{"formula": "CdZnS2", "sg": "P-4m2", "case": "on the lattice of CdZnSe2", "xc": "MS2", "computed energy gap [eV]": 1.39}
{"formula": "antiperovskite K3AuO", "case": "at p = 3 GPa", "xc": "GGA-PBE", "average volume per atom [A^3/atom]": 26.7, "expt.": "K3AuO (Pm-3m) at ambient pressure: volume 28.78 Å³/atom (diffraction)"}
{"formula": "CaAlSiH", "sg": "P3m1", "case": "-3% biaxial strain in the (0001) plane", "xc": "GLLB-SC", "orientationally averaged effective hole mass (harmonic average) [m_0]": 0.494}
{"formula": "hcp Cd", "case": "at p = 4 GPa", "xc": "GGA-PBEsol", "remark": "doubtful: the cell's symmetry or starting geometry may have kept it from a lower structure", "frequency of the lowest Γ-point optical mode (negative values denote imaginary frequencies) [cm^-1]": 57.48}
{"formula": "Li2MgPb", "sg": "#225", "xc": "LDA", "computed energy gap [eV]": 0.00}
{"formula": "B2NP", "sg": "#38", "xc": "PBE+D3(BJ)", "compression modulus [GPa]": 164}
{"formula": "CuRu3Al2", "sg": "#164", "xc": "GGA-PBEsol", "in-plane ρλ product [10⁻¹⁶ Ω m²]": 7.181, "out-of-plane (c-axis) ρλ product [10⁻¹⁶ Ω m²]": 9.066, "polycrystalline Poisson's ratio ν (Hill average)": 0.296, "isotropic aggregate VP [km/s]": 6.415, "vt (polycrystal) [km/s]": 3.453, "Debye temperature (elastic) [K]": 488.8}
{"formula": "Sc3Pt2Au", "sg": "#164", "xc": "GGA-PBEsol", "DOS within ~0.4 eV of EF [states/eV per atom]": 0.682, "Voigt–Reuss–Hill shear modulus [GPa]": 41.20, "isotropic Young's modulus in the Voigt–Reuss–Hill (VRH) scheme [GPa]": 112.5, "maximum zone-centre phonon frequency ω_max of the modelled cell [cm^-1]": 233.3, "mixing energy relative to ScAu and ScPt in the Pm-3m structure [meV/atom]": 4.890, "polycrystalline Poisson's ratio ν (Hill average)": 0.365}